DFT results

When InSeI (C2/m) is calculated with HSE06+D3, the mean atomic volume is 37 Å³ per atom. Experimentally, InSeI (I41/a) has a volume of 36.45 Å³/atom (diffraction).

When Ni2Mo3V3 (R32) is calculated with DFT-r2SCAN (remark: doubtful), the mean atomic volume is 13 Å³ per atom.

We ran DFT-PBEsol on NaYSTe (R3m) and found that its mean atomic volume is 27 Å³ per atom.

We ran optB88-vdW on CuHfGeSi (P4/nmm) and found that its mean atomic volume is 16 Å³ per atom.

We ran HISS on In4BPAs4 (Imm2) and found that its mean atomic volume is 24 Å³ per atom.

We ran HSEsol on Co4NiNb (F-43m) and found that its mean atomic volume is 12 Å³ per atom.

We ran PET-MAD-S 1.6+D3(BJ) (machine-learned potential) on Au2Sr4AsP (P2/m) and found that its mean atomic volume is 31 Å³ per atom.

When K2S (Fm-3m) is calculated with PET-OMAD-S (machine-learned potential), the mean atomic volume is 33 Å³ per atom. In experiments on it, the volume is 33.65 Å³/atom (diffraction).

When tetragonal SiS2 (I-42d) (+1.6% biaxial strain in the (100) plane) is calculated with DFT-r2SCAN, the mean atomic volume is 23 Å³ per atom. Measurements on unstrained SiS2 (I-42d) find a volume of 21.34 Å³/atom (diffraction).

We ran DFT (LDA) on VGaF6 (R-3) (+2.25% biaxial strain in the (0001) plane) (remark: doubtful: it relaxed to a cell whose proportions differ from the given one's by over 8%) and found that its mean atomic volume is 11 Å³ per atom.

We ran PET-OMAD-S (machine-learned potential) on ordered Mg0.75Hg0.25S (P-43m) and found that its mean atomic volume is 23 Å³ per atom.

When CSe (Pnma) is calculated with HSE06+D3, the mean atomic volume is 33 Å³ per atom.

When Heusler InCu2Lu is calculated with TM, the mean atomic volume is 17 Å³ per atom. As measured, it has a volume of 17.24 Å³/atom (diffraction).

When BiSc2SbSe2 (P4mm) is calculated with PET-OMat-S (machine-learned potential), the mean atomic volume is 25 Å³ per atom.

We ran HSE12s on Sn2Ge2RuP4 (P1) and found that its mean atomic volume is 20 Å³ per atom.

When NbMoCr2C2 (P4mm) is calculated with DFT-PBEsol, the mean atomic volume is 11 Å³ per atom.